With PET-OMAD-S (machine-learned potential), we obtain for Ti$_3$Ta$_2$Al$_{11}$ [No. 99] (+2.4% [100] uniaxial strain) a V/N of 16 Å^3/atom.

Calculations on Hf$_3$Nb$_3$CN$_5$ [No. 99] with rev-vdW-DF2 yield a V/N of 11 Å^3/atom.

Calculations on GaBP2 [R3m] with PET-OMat-S (machine-learned potential) yield a Hill-averaged shear modulus G$_H$ of 72.45 GPa, an isotropic Young's modulus in the Voigt–Reuss–Hill (VRH) scheme of 176.5 GPa, an elastic constant C$_{11}$ of 190.6 GPa, an elastic constant C$_{12}$ of 47.04 GPa, an elastic constant C$_{13}$ of 52.95 GPa and an elastic constant C$_{33}$ of 263.5 GPa.

Calculations on cubic CsPbBr$_3$ [No. 221] with GLLB-SC yield an average electron effective mass of 0.25 m₀.

Calculations on B$_4$PAsSb$_2$ [No. 156] with PBEsol yield a V/N of 15 Å^3/atom.

With PBE, we obtain for Zr3C [P6322] (on the lattice of Zr3O) a mean density of states in a window of roughly ±0.2 eV centred on E$_F$ of 0.967 states/eV per atom.

Calculations on NbW$_3$S$_7$Se [No. 6] (-1.5% [010] uniaxial strain) with GFN1-xTB (tight binding) yield a theoretical band gap of 0.0 eV.

Calculations on Hf$_2$ZrSnTe$_8$ [No. 10] with LDA yield a mean density of states in a window of roughly ±0.4 eV centred on E$_F$ of 0.382 states/eV per atom.

Calculations on Sn3SiGe4 [P-43m] (+2.4% biaxial strain in the (001) plane) with GFN1-xTB (tight binding) yield a V/N of 27 Å^3/atom.

With HSE06, we obtain for a sheet of GeTiO3 an EA of 3.5 eV.

With SevenNet-l3i5 (machine-learned potential), we obtain for Zn$_2$SnGeO$_6$ [No. 146] an elastic constant C$_{44}$ of 71.91 GPa, a Voigt-Reuss-Hill Poisson ratio ν$_{VRH}$ of 0.307, an isotropic aggregate V$_P$ of 6.665 km s⁻¹, a polycrystalline transverse sound velocity of 3.517 km s⁻¹ and a θ$_D$ from the mean sound velocity of 528.7 K.

Calculations on SnSi$_3$C$_4$ [No. 215] (-1.6% [111] uniaxial strain) with r2SCAN yield a V/N of 11 Å^3/atom.

Calculations on Li2La2Ti3S10 [I4/mmm] (at 4 GPa) with PBE (remark: doubtful) yield a mean density of states in a window of roughly ±0.4 eV centred on E$_F$ of 0.121 states/eV per atom.

Calculations on InBPAs [Pmm2] with PBE (remark: doubtful) yield a mean density of states in a window of roughly ±0.2 eV centred on E$_F$ of 0.083 states/eV per atom.

Calculations on K$_2$TaCl$_6$ [No. 225] (under 0.5 GPa) with PET-OMAD-S (machine-learned potential) yield a V/N of 25 Å^3/atom. In experiments on K2TaCl6 (Fm-3m) at ambient pressure, the volume is 27.72 Å³/atom (293 K, diffraction).

Calculations on Th$_3$Pb$_2$ [No. 127] with r²SCAN+SOC yield a formation energy of -0.5 eV per atom.

With LDA, we obtain for Mn$_3$SnN [No. 166] (under 8 GPa) a mean density of states in a window of roughly ±0.4 eV centred on E$_F$ of 0.933 states/eV per atom and a largest atomic spin magnetic moment of 1.260 μB. In the lab, Mn3SnN (Pm-3m) at ambient pressure shows an ordered moment of 2.5 μB (powder, for Mn, 250 K, neutron diffraction).

Calculations on Al$_4$Te$_2$SeS [No. 156] (uniaxial [1$\bar{1}$00] strain of +2%, laterally clamped) with HSE06@PBE yield a theoretical E$_g$ (direct) of 1.982 eV.

Calculations on Pb$_2$ZnO$_3$ [No. 12] with PBEsol yield an ε$_s$ of 14.

Calculations on CrTaC$_2$ [No. 123] with revPBE (remark: without LO-TO splitting) yield an ω$_{max}$(Γ) of 627 cm⁻¹.

Calculations on Fe$_3$Pb$_2$ [No. 166] with PET-OMat-S (machine-learned potential) yield a formation energy of 0.3 eV per atom.

With WC, we obtain for a 2D sheet of GeSe a theoretical E$_g$ (direct) of 0.890 eV.

With PBE, we obtain for CeAsP [P4/nmm] a density of 6.291 g/cm³, an average nearest-neighbor distance of 2.839 Å, a lattice parameter a of 3.980 Å, a unit cell dimension c of 8.200 Å and an average of the 5 shortest interatomic distances from the P site of 2.854 Å.

Calculations on HfTe$_2$ [No. 164] (-4.5% [1$\bar{1}$00] uniaxial strain) with PBE+D3(BJ) yield a V/N of 28 Å^3/atom.